At the r2SCAN level, Pb2FeRuO6 (110) in I4mm, no. 107 shows a surface formation energy of 0.9 J m-2.
According to r2SCAN+rVV10, Li3SbSe3 in Pna21, no. 33 has an E_f of -1.0 eV per atom.
According to r2SCAN+rVV10, Bi2SeS2 in Pnma, no. 62 has a shear modulus of 17 GPa and a Young's modulus of elasticity of 43 GPa.
At the r2SCAN level, Cr3Al2Ge4 in I4/mmm, no. 139 shows a net spin moment of 0.0 Bohr magnetons per atom.
According to isotropic Eliashberg theory in r2SCAN, TiNb2C3 in P-3m1, no. 164 has a r2SCAN-based critical temperature within the isotropic Migdal–Eliashberg formalism of 9.0 K.
According to r2SCAN+U, Fe5O6 in P21/c, no. 14 has a cell volume per atom of 10 A^3/atom.
At the r2SCAN level, Ni2BeSi in Fm-3m shows a ρ(300 K) of 8 μΩ-cm.
According to r2SCAN, ZnSeS in P213, no. 198 has a cell volume per atom of 19 A^3/atom.
In the lab, Ga2GeO5 (Pnnm) shows a density of 4.98 g/cm³. According to r2SCAN, Ga2GeO5 in Pnnm has a volumetric mass density of 4.93 g/cc, an E_compound − E_competing phases of 14 meV/atom and a crystal binding energy relative to isolated atoms of 4.94 eV per atom.
Experimentally, LiTaO3 (R3c) has a volume of 10.56 Å³/atom (diffraction). According to PBE0, ilmenite-type lithium tantalate has a cell volume per atom of 11 A^3/atom.
At the r2SCAN+rVV10 level, Rb2MgSnTe4 in I-42m, no. 121 shows a net spin moment of 0.0 Bohr magnetons per atom.
At the r2SCAN+rVV10 level, the (11-20) surface of YRu3B2 in P6/mmm shows a surface formation energy of 2.6 J m-2.
According to r2SCAN, HfSnO3 in R-3c, no. 167 (no spin) has a volumetric mass density of 8.40 g/cc and a crystal binding energy relative to isolated atoms of 6.22 eV per atom.
At the Boltzmann equation in r2SCAN level, Lu2HfO5 in Cmcm, no. 63 (temperature: 300) shows an avg. lattice thermal conductivity (LTC) at 300 K with the r2SCAN meta-GGA of 12.2 W/(m K), a smallest principal value of the lattice thermal conductivity tensor at 300 K from the Boltzmann transport equation with r²SCAN of 8.85 W/(m K), a ratio of maximum to minimum directional lattice thermal conductivity at 300 K from the Boltzmann transport equation with the r2SCAN functional of 1.68, an average phonon broadening relative to mode frequency at 300 K from the BTE with the r2SCAN functional of 1.57 % and a Wigner coherence term as a fraction of the total lattice thermal conductivity at 300 K (r2SCAN, Boltzmann transport) of 2.57 %.
At the r2SCAN level, Cs4RbSiBiAs2 in P21/m, no. 11 shows a calculated VBM–CBM gap of 0.7 eV.
According to HSE06, GeB4O7 in Pmn21, no. 31 has a cell volume per atom of 8 A^3/atom.
According to HSE06, Ra2Pb in Pnma, no. 62 has a volumetric mass density of 7.27 g/cc and an E_compound − E_competing phases of -61 meV/atom.
According to r2SCAN, scandium arsenide (20-21) in P63/mmc, no. 194 has a surface formation energy of 1.2 J m-2.
According to r2SCAN, PrFeOS2 (101) in Pbcm, no. 57 has a surface formation energy of 0.9 J m-2.
At the Boltzmann equation in r2SCAN level, Ba2SiSb4 in P-1, no. 2 (remark: without scattering by electrons; metallic, and in good metals electrons carry most of the heat; the lattice part leaves out scattering by electrons, so may be too high) shows a ratio of maximum to minimum directional lattice thermal conductivity at 300 K from the Boltzmann transport equation with the r2SCAN functional of 1.52, a smallest principal value of the lattice thermal conductivity tensor at 300 K from the Boltzmann transport equation with r²SCAN of 0.96 W/(m K) and a direction-averaged lattice contribution to the thermal conductivity at 300 K from Boltzmann transport theory at the r2SCAN level of 1.14 W/(m K).
According to Boltzmann equation in PET-MAD, on a structure that the potential relaxed and DFT didn't, Pt2HfS6 in P-31m (temperature: 300) has a mean relative phonon linewidth at 300 K (BTE, machine-learning potential) of 10.90 %.
Experiment gives ScS (rocksalt, Fm-3m) an electron–phonon coupling constant of 0.61 (ceramic, by McMillan's formula, specific heat with McMillan formula). According to linear response in r2SCAN, scandium monosulfide in P63/mmc, no. 194 (spin-orbit: if heavy) has a λ of 0.54.
At the r2SCAN level, the (100) surface of MnAl2CrN4 in I-4 shows a surface formation energy of 2.8 J m-2.
According to phonons alone in PBEsol, at 300 K, ErYSe2 in P4/mmm, no. 123 has an electron MFP at 300 K of 3.7 nm.
According to r2SCAN, Mn4Ni3As4 (100) in P-43m, no. 215 has an electron work function of 4.1 eV.
At the the Boltzmann equation for a metal (on r2SCAN's electron-phonon coupling, with PBEsol's spin-orbit correction) level, ditantalum boride in I4/m, no. 87 (spin-orbit: if heavy) shows a resistivity due to electron-phonon scattering at 300 K of 21.40 μΩ-cm, a ρ_ph(300 K) along the best-conducting direction (r2SCAN, SOC-corrected where applicable) of 14.54 μΩ-cm, a ratio of worst-direction to best-direction resistivity in r2SCAN, after any SOC correction of 1.93, an electron λ_mfp (300 K, r2SCAN, any SOC correction applied) of 7.2 nm, an electron Drude lifetime τ_D at T = 300 K from r2SCAN, with spin–orbit correction if any of 13.1 fs and a r2SCAN square-wire resistivity ρ (w = 8 nm, T = 300 K, any SOC correction included) of 21.1 μΩ-cm.
At the optB86b-vdW level, Ba15O14 in Fmmm, no. 69 shows a volumetric mass density of 5.99 g/cc, an E_compound − E_competing phases of 17 meV/atom and an electronic DOS g(E_F) of 0.16 per eV per atom.
At the r2SCAN level, Ag2MgSnS4 in I-42m, no. 121 shows an incompressibility of 57 GPa.
According to TASK, CuPt-type InGaP2 has a calculated TASK lowest direct band gap minus fundamental band gap of 0.00 eV.
At the r2SCAN+rVV10 level, the (20-1) surface of CsTl3Sn4TeS5 in P21 shows a surface formation energy of 0.3 J m-2.
At the r2SCAN level, MnBe3 (20-21) in P63/mmc, no. 194 shows a surface formation energy of 2.3 J m-2.
Measurements on PdS2 (Pbca) find a density of 4.71 g/cm³ (orthorhombic). At the rev-vdW-DF2 level, orthorhombic palladium disulfide shows a volumetric mass density of 4.93 g/cc and an E_compound − E_competing phases of -27 meV/atom.